orthorhombic MoSSe (Pmma, orthorhombic) was studied in HSEsol, where its calculated band gap equals 1.4 eV. Measurements on MoSSe (P3m1) find a band gap of 1.96 eV (film, 1 layer, 13 K, scanning tunnelling spectroscopy).